Computed values

ordered Sn0.75Ge0.25O2 (space group C2/m), +4.5% isotropic strain within the (010) plane | PBEsol | volume per atom: 12.2 Å^3/atom
HfZrTiN3 (space group P3m1), (0001) plane strained biaxially by +1.6%, remaining dimensions unchanged | WC | N(E) within ~0.4 eV of EF: 0.369 states/eV per atom
indium metal (In) (space group I-43m) | PBE | lattice parameter a: 11.74 Å | volumetric mass density: 6.830 g/cm^3 | mean nearest-neighbor separation: 3.181 Å | minimum pair distance r_min around In sites: 3.112 Å [observed: In (face-centred tetragonal, I4/mmm): density 7.3 g/cm³ (293 K)]
Sn2GeC7 (space group Imm2) | r²SCAN | N(E) within ~0.2 eV of EF: 0.128 states/eV per atom
Bi3SbTe6, two-dimensional structure, under an in-plane biaxial strain of +0.8% | r²SCAN | valence band maximum below the vacuum level: 5.50 eV
BiScSeTe2, two-dimensional structure, uniaxial strain of +4.8% parallel to the shortest primitive vector | HSEsol | calculated energy gap: 1.29 eV
NbSiAs (space group P4/nmm) | AM05 | lowest optical phonon frequency at Γ (imaginary shown as negative): 108.8 cm^-1
Mg2ZrTiO6 (space group I4mm) | SevenNet-l3i5 (machine-learned potential) (remark: without LO-TO splitting) | top zone-centre optical mode: 814 cm^-1
Li2ScInI6 (space group Fm-3m) | HSE06 | calculated energy gap: 2.31 eV
ordered Sc0.5In0.5N (space group P4/mmm), uniaxially strained by +1% along [001] | WC | calculated minimum direct band gap: 0.880 eV
hexagonal tripotassium antimonide, P = 1 GPa | GLLB-SC (remark: doubtful) | harmonic mean of the directional hole effective masses: 2.039 m_e
ordered NbAs0.25P0.75 (space group Cm), +3% isotropic strain within the (001) plane | PBE (remark: doubtful) | N(E) within ~0.2 eV of EF: 0.160 states/eV per atom
tetragonal strontium hafnium oxide | PBE | lowest optical phonon frequency at Γ (imaginary shown as negative): -76.46 cm^-1 | relative permittivity εr (electronic contribution, averaged over directions): 4.369 | directionally averaged long-wavelength refractive index: 2.090 | optical birefringence (extraordinary minus ordinary): 0.030
Si2CGe (space group R3m) | SCAN | N(EF): 0.207 states/eV per atom | mean Fermi speed: 8.412 10⁵ m/s
MgO (space group Fm-3m), +4.5% biaxial strain in the (111) plane | rigid-ion Morse (force field) | volume per atom: 10.1 Å^3/atom [observed: unstrained MgO (Fm-3m): volume 9.34 Å³/atom (diffraction)]
In2Ga2AlAs5 (space group R3m), uniaxially strained by -2% along [1-100] | PBE | energy difference ΔE with respect to the unstrained lattice: 2.761 meV/atom | uniaxial stress (tension positive): -1.664 GPa